* tetragonal lanthanum copper oxysulfide (LaCuOS) [P4/nmm, #129], uniaxially strained by -1.5% along [110]: WC volume 16.3 Å^3/atom; vs experiment: unstrained LaCuOS (P4/nmm): volume 17.00 Å³/atom (diffraction)
* hexagonal AlN$_3$Zr$_4$ [P6$_3$/mmc, #194], at 5 GPa: LDA volume 13.4 Å^3/atom
* orthorhombic Cr$_2$Ga$_5$Nb$_4$ [Ibam, #72]: PBE volume 15.7 Å^3/atom
* orthorhombic NbO$_4$Ti [Pmn2$_1$, #31]: PET-MAD-S 1.6 (machine-learned potential) volume 11.1 Å^3/atom
* ferroelectric lithium niobate [R3c, #161], uniaxially strained by -3% along [11-20]: PBEsol volume 10.4 Å^3/atom; vs experiment: unstrained LiNbO3 (R3c): volume 10.55 Å³/atom (diffraction)
* orthorhombic ordered Mg$_{0.4}$Zn$_{0.6}$O [Imm2, #44], under biaxial strain of -3% in the (010) plane: r²SCAN volume 11.5 Å^3/atom
* trigonal CNNbTa [P3m1, #156], under biaxial strain of -2.4% in the (0001) plane: PET-OMAD-S (machine-learned potential) volume 13.1 Å^3/atom
* hexagonal ordered Ge$_{1.5}$Si$_{1.5}$N$_4$ [P-6, #174]: PBEsol volume 11.4 Å^3/atom
* orthorhombic NbTa$_2$W$_3$ [Cmmm, #65], under biaxial strain of +2% in the (001) plane: r²SCAN volume 17.1 Å^3/atom
* rhombohedral ordered FeGe$_{0.25}$Si$_{0.75}$ [R3, #146], under biaxial strain of +1% in the (0001) plane: MACE-MPA-0 (machine-learned potential) volume 11.4 Å^3/atom
* orthorhombic ordered Si$_{0.5}$Sn$_{0.5}$ [Ama2, #40]: SevenNet-0 (machine-learned potential) volume 27.5 Å^3/atom
* tetragonal BaO$_6$SrZr$_2$ [P4/mmm, #123], under biaxial strain of -0.8% in the (110) plane: MACE-MPA-0+D3(BJ) (machine-learned potential) volume 14.7 Å^3/atom
* tetragonal Ba$_2$Cu$_3$O$_8$Y [P4/mmm, #123], under biaxial strain of +1% in the (001) plane: r²SCAN volume 12.5 Å^3/atom
* orthorhombic Hf$_2$N$_3$W [Immm, #71], at 12 GPa: PET-OMat-S (machine-learned potential) volume 10.8 Å^3/atom
* trigonal AsGa$_6$N$_5$ [P31m, #157]: GFN1-xTB (tight binding) volume 14.3 Å^3/atom
* hexagonal BeSiZr [P6$_3$/mmc, #194], under biaxial strain of -2% in the (11-20) plane: PET-MAD-S 1.6 (machine-learned potential) volume 14.1 Å^3/atom